LDA gives Sc2TiAl (Fm-3m) an enthalpy of formation of -0.12 eV atom⁻¹.

OFR2 predicts that ZrZnGa2 (P4/mmm) has a calculated energy band gap of 0.00 eV.

PBEsol gives InGa5P3Sb3 (P3m1) (at 3 GPa) (remark: without LO-TO splitting) a highest optical phonon frequency at Γ of 367 1/cm.

MS-PBEl gives Mn3Pb (Pm-3m) (remark: not the ground state) a near-Fermi-level density of states (DOS, window half-width ≈ 0.2 eV) of 1.214 states/eV per atom, an avg. Fermi velocity v_F of 2.862 10⁵ m/s, a spin polarization ratio near the Fermi energy of -64.84 % and a largest local spin magnetic moment μ_spin of 3.726 μB.

Measurements on unstrained GaPO4 (P3121) find a volume of 12.74 Å³/atom (293 K, diffraction). PBEsol+D3 predicts that GaPO4 (I-4) (+1.5% uniaxial strain along [110]) has a volume per atom of 13.6 Å^3/atom.

MACE-MPA-0 (machine-learned potential) predicts that Ir4GeSi (P4/mmm) (remark: without LO-TO splitting) has a highest optical phonon frequency at Γ of 345 1/cm.

HSE06 predicts that BSi2P (I-42d) (at 8 GPa) has a volume per atom of 14.3 Å^3/atom.

HSE06 gives Te3SeO8 (C2) (remark: doubtful: it includes the strain energy of another functional's geometry) an excess enthalpy over a mechanical mixture of P41212 TeO2 and P41212 SeO2 of 0.769 meV atom⁻¹.

PBEsol predicts that ScAlTe3 (P21/m) (remark: without LO-TO splitting) has a highest optical phonon frequency at Γ of 380 1/cm.

HSE06 gives Ti2TaMo3 (Cmmm) (-1% uniaxial strain along [100]) a volume per atom of 15.9 Å^3/atom.

r2SCAN predicts that Hf2GaSi3 (R-3m) has an electron-phonon resistivity at 300 K of 40.9 μΩ-cm.

HISS predicts that CaMgAl (Imma) has a near-Fermi-level density of states (DOS, window half-width ≈ 0.2 eV) of 0.457 states/eV per atom.

MVS predicts that LaAgMoWO8 (I-4) has a calculated energy band gap of 3.31 eV.

RPA@r2SCAN predicts that CsGaH4 (F-43m) has an enthalpy of formation of -0.24 eV atom⁻¹.

PBEsol gives ordered Pb2GeSe0.5Te2.5 (P3m1) (remark: doubtful) a reciprocal of the direction-averaged inverse hole effective mass of 0.241 m_0.

HSE06 predicts that Zr2N (I41/amd) (+4.5% biaxial strain in the (001) plane) has a wavenumber of the lowest-lying optical phonon at the Brillouin zone centre (negative if imaginary) of 162.9 1/cm.

When CaZnSn (P63mc) is measured, the volume is 23.86 Å³/atom (diffraction). r2SCAN gives CaZnSn (F-43m) a volume per atom of 24.6 Å^3/atom.

r2SCAN predicts that AcAgOSe (P4/nmm) (+1.5% biaxial strain in the (110) plane) has a unit cell dimension a of 4.251 angstrom, a cell length c of 9.650 angstrom, a calculated density of 8.187 g cm⁻³, an average nearest-neighbor distance ⟨d_NN⟩ of 2.635 angstrom, a minimum first-shell distance around Ag of 2.788 angstrom and a largest Ag–ligand distance in the first coordination shell of 3.045 angstrom.

PET-OMAD-S (machine-learned potential) gives ordered RbAuSe0.25S0.75 (Imm2) a G_VRH of 6.76 GPa, a Hill-averaged Young's modulus of 17.61 GPa, a max. Γ phonon freq. (computed cell) of 331.4 1/cm, an excess enthalpy over a mechanical mixture of Cmcm RbAuS and Cmcm RbAuSe of 1.062 meV atom⁻¹, a ν (Hill average) of 0.303 and a polycrystalline longitudinal sound velocity of 1.993 km s⁻¹.

HSE06 predicts that WMoRhCu (Pmmm) has a near-Fermi-level density of states (DOS, window half-width ≈ 0.2 eV) of 0.725 states/eV per atom, an avg. Fermi velocity v_F of 4.626 10⁵ m/s, a G_VRH of 92.20 GPa, a Hill-averaged Young's modulus of 248.2 GPa, a ν (Hill average) of 0.346 and a polycrystalline longitudinal sound velocity of 5.444 km s⁻¹.

PBEsol gives Ga2AlNAs2 (P3m1) (on the lattice of In2AlNAs2) (remark: without LO-TO splitting) a highest optical phonon frequency at Γ of 509 1/cm.

TASK predicts that LiVCoAl (F-43m) (+2.4% biaxial strain in the (001) plane, other dimensions held) has a calculated lowest direct bandgap of 1.085 eV.

LDA gives ordered Si0.5Ge0.5 (P-3m1) a volume per atom of 20.9 Å^3/atom.

PBEsol predicts that K2YBiSe4 (P2/m) (remark: doubtful) has a reciprocal of the direction-averaged inverse hole effective mass of 0.852 m_0.